PBE gives CdMnAsCl [R3m, rhombohedral] ((10$\bar{1}$0) in-plane biaxial strain of +2%) (remark: not the ground state) an average volume per atom of 28.1 Å³/atom.
PBEsol gives Cs$_{2}$AuGaCl$_{6}$ [Fm$\bar{3}$m, cubic] an average volume per atom of 26.2 Å³/atom.
PBE gives WMo$_{7}$N$_{8}$ [P3m1, trigonal] ((0001) in-plane biaxial strain of -1.5%) an average volume per atom of 9.9 Å³/atom.
MACE-MPA-0 (machine-learned potential) predicts that HfZrCN [P-6m2] (-1% biaxial strain in the (0001) plane) has an average volume per atom of 12.3 Å³/atom.
r2SCAN+rVV10 predicts that SiGe [R3m] has an average volume per atom of 21.3 Å³/atom.
TPSS gives HgMgSeTe [R3m, rhombohedral] an average volume per atom of 31.7 Å³/atom.
LDA predicts that SnGeSi [C2/m, monoclinic] has an average volume per atom of 24.2 Å³/atom.
PET-OMat-S (machine-learned potential) predicts that Cd6S3Se2Te [Cm] (+0.5% uniaxial strain along [100]) has an average volume per atom of 29.0 Å³/atom.
When TiS2 (P-3m1) is measured, the volume is 18.96 Å³/atom (diffraction). PBE+D3(BJ) predicts that TiS$_{2}$ [P$\bar{3}$m1, trigonal] has an average volume per atom of 17.9 Å³/atom.
SevenNet-l3i5 (machine-learned potential) gives PtPdNi$_{2}$ [C2/m, monoclinic] (-2% uniaxial strain parallel to [100]) an average volume per atom of 13.4 Å³/atom.
PBE predicts that LiCa$_{2}$InO$_{4}$ [P4/mmm, tetragonal] has an average volume per atom of 13.5 Å³/atom.
MACE-MPA-0+D3(BJ) (machine-learned potential) gives InGa$_{7}$PAs$_{7}$ [Cm, monoclinic] ((001) in-plane biaxial strain of +3%) an average volume per atom of 24.1 Å³/atom.